We ran DFT-r2SCAN on the (010) surface plane of Be15RuO16 [Cm, #8] and found that its γ_surf is 1.20 J m-2. We ran DFT-r2SCAN on the (301) surface of YBO3 [Pnma] and found that its γ_surf is 0.99 J m-2. We ran DFT-r2SCAN on the (110) surface of NbRu2Be [Fm-3m] and found that its work function is 4.54 eV. We ran DFT-HSE06 on CuHg2InSe4 [Cm] and found that its average volume per atom is 27.1 A^3/atom. When Sr7Cu8ZnO16 [Cm, #8] is calculated with DFT-HSE06, the mass per unit volume is 5.72 g/cm3 and the signed distance to the hull of all other phases (positive above) is 78 meV/atom. We ran DFT-r2SCAN on the (111) surface plane of Sc2NiSi3 [Fmmm, #69] (no spin) and found that its γ_surf is 1.28 J m-2. When NaNi6Ge4 [R-3m, #166] is calculated with DFT-r2SCAN, the E_f is -0.22 eV atom⁻¹. When chalcopyrite zinc tin diarsenide [I-42d, #122] (no spin) is calculated with DFT-r2SCAN, the calculated band gap is 0.31 eV. In the lab, ZnSnAs2 (I-42d) shows a band gap of 0.75 eV. We ran DFT-r2SCAN on CsYZnTe3 [Cmcm, #63] and found that its mass per unit volume is 5.02 g/cm3, its signed distance to the hull of all other phases (positive above) is -22 meV/atom and its E_coh is 3.50 eV atom⁻¹. As measured, it has a density of 5.229 g/cm³ (orthorhombic, 153 K, X-ray density). We ran DFT-r2SCAN on LaP2 [Cc] and found that its magnetization M is 0.00 μB per atom. When the (011) surface plane of CeTmRu [Pnma, #62] is calculated with DFT-r2SCAN, the ΔE_ads(H2O) at the r²SCAN level is -1.05 eV, the ΔE_ads(NH3) at the r²SCAN level is -0.88 eV and the r2SCAN adsorption energy difference (H2O minus NH3) is -0.177 eV. When the (11-21) surface plane of MgAu2Ga [P63/mmc, #194] is calculated with DFT-r2SCAN, the work function is 4.35 eV. When SrNiZn [Pnma] is calculated with DFT-r2SCAN, the bulk modulus is 52 GPa. When Zr3O [P6322, #182] is calculated with DFT-r2SCAN, the average volume per atom is 18.0 A^3/atom. When Zr3O (R-3c) is measured, the volume is 17.83 Å³/atom (diffraction). When Sr2GaTaO6 [I4/m] is calculated with DFT-HSE06, the calculated direct band gap is 5.74 eV, the calculated electronic band gap Eg with SOC included is 5.64 eV, the mass per unit volume is 7.08 g/cm3 and the signed distance to the hull of all other phases (positive above) is -16 meV/atom. We ran DFT-r2SCAN on the (013) surface of Ni7Pt3 [Pmm2] and found that its γ_surf is 2.00 J m-2. When CuCdAlTe3 [Cm, #8] is calculated with r2SCAN+rVV10, the E_f is -0.42 eV atom⁻¹. We ran DFT-r2SCAN on cubic SrZrO3 [Pm-3m] and found that its r2SCAN-calculated ε_inf is 4.20. When Pb2AuI7 [P-1] is calculated with r2SCAN+rVV10, the mass per unit volume is 6.48 g/cm3, the signed distance to the hull of all other phases (positive above) is -4 meV/atom and the E_coh is 2.48 eV atom⁻¹. We ran the study of doping limits (r2SCAN+rVV10, against HSE06's band edges) on wurtzite-derived Zn2PN3 and found that its n-type dopability limit below the conduction-band minimum (CBM) is 0.73 eV, its p-type doping limit relative to the valence band maximum is 0.49 eV and its larger of the n-type and p-type doping limits is 0.73 eV. We ran DFT-r2SCAN on LiBi9Si6O26 [P3, #143] and found that its r2SCAN-calculated ε_inf is 4.38. When Sb_Te in Bi2TeO6 [Cmce, #64] is calculated with r2SCAN, against HSE06's band edges, the acceptor CTL w.r.t. VBM is 0.48 eV and the deepest defect level measured from the nearest band edge is 0.48 eV. We ran r2SCAN, against HSE06's band edges on Sb_S in CdZnS2 [P-4m2, #115] and found that its acceptor CTL w.r.t. VBM is 1.53 eV and its deepest defect level measured from the nearest band edge is 1.01 eV. We ran DFT-r2SCAN on F_i in MoPt3Si4 [Pnma, #62] and found that its binding energy of an extra fluorine atom to the host lattice is -0.12 eV, its volume change on inserting one F atom is 15.2 Å3 and its ΔM_tot of the cell on adding one F atom is 0.00 μB.